First-principles data

## monoclinic Pm2Mo3O12 (#15)
DFT-HSE06 results
remark: 4f levels left out
theoretical least direct gap: 5.08 eV

## cubic PoO2 (polonium dioxide) (#225)
r2SCAN0 results
formation energy: -0.87 eV/atom
experimental value: formation enthalpy -60 kcal/mol (298 K)

## orthorhombic Rb2LiAlAs2(010) surface (#64)
r2SCAN+rVV10 results
semilocal electron affinity: -0.36 eV
semilocal ionisation energy: 1.61 eV

## monoclinic SiSe2 (silicon diselenide) (#13)
r2SCAN+rVV10 results
volume: 27.9 Å³/atom
experimental value: SiSe2 (Ibam): volume 28.28 Å³/atom (diffraction)

## monoclinic Sc2O2Te (#11), point defect H_i
r2SCAN+rVV10, against HSE06's band edges results
formation energy of interstitial H⁺ at the valence-band top: 1.41 eV

## tetragonal Fe4Ga4B (#124)
DFT-r2SCAN results
volume: 13.8 Å³/atom

## orthorhombic MgAl6SiAs8(120) surface (#31)
DFT-r2SCAN results
surface energy: 0.72 J/m2

## Zn19Hf20N40 (Cm)
DFT-r2SCAN results
volume: 12.3 Å³/atom

## wolframite-type gallium niobate
DFT-HSE06 results
net magnetic moment: 0.00 μB/atom

## trigonal Sc2Co3Ga(11-22) surface (#164)
DFT-r2SCAN results
work function: 3.42 eV

## monoclinic Rb2Ti2O5 (rubidium dititanate) (#12)
DD-r2SCANH with spin-orbit coupling results
theoretical band gap: 6.67 eV

## rock-salt gallium nitride
DFT-HSE06 results
net magnetic moment: 0.00 μB/atom

## hexagonal K2Zr3Pd9P7 (#174)
r2SCAN+rVV10 results
volume: 16.4 Å³/atom

## monoclinic ordered In0.8Ga0.2As (#4)
DFT-HSE06 results
formation energy: -0.36 eV/atom

## orthorhombic KCaSF (#62)
DFT-r2SCAN results
shear modulus: 12 GPa
Young's modulus: 33 GPa

## monoclinic Sr2PaN3 (#12)
r2SCAN+rVV10 results
formation energy: -1.56 eV/atom

## KZnP (P63/mmc), (0001) surface
DFT-r2SCAN results
remark: may be polar
surface energy: 0.93 J/m2

## rhombohedral Cs5Sr2Ta2O8F3 (#166)
PBE0 results
theoretical band gap: 5.76 eV

## monoclinic Sr2CeRuO6 (#14)
DFT-r2SCAN results
volume: 14.1 Å³/atom

## orthorhombic CaY2HfSe6 (#31)
G0W0 with spin-orbit coupling results
theoretical band gap: 1.46 eV

## cubic Ti3Cu2O(110) surface (#213)
DFT-r2SCAN results
surface energy: 2.01 J/m2

## monoclinic PbHfO4 (#13)
DD-r2SCANH with spin-orbit coupling results
excess of the least direct gap over the band gap by DD-r2SCANH: 0.14 eV

## tetragonal SiO2 (silica) (#141)
DFT-r2SCAN results
density: 1.65 g/cm³
energy above competing phases: 21 meV/atom
cohesive energy: 6.45 eV/atom
experimental value: SiO2 (hexagonal quartz-like): density 2.65 g/cm³; SiO2 (α): cohesive energy 1851 kJ/mol (0 K, from formation enthalpies)

## orthorhombic CsDyMgSe3 (#63)
r2SCAN+rVV10 results
formation energy: -1.84 eV/atom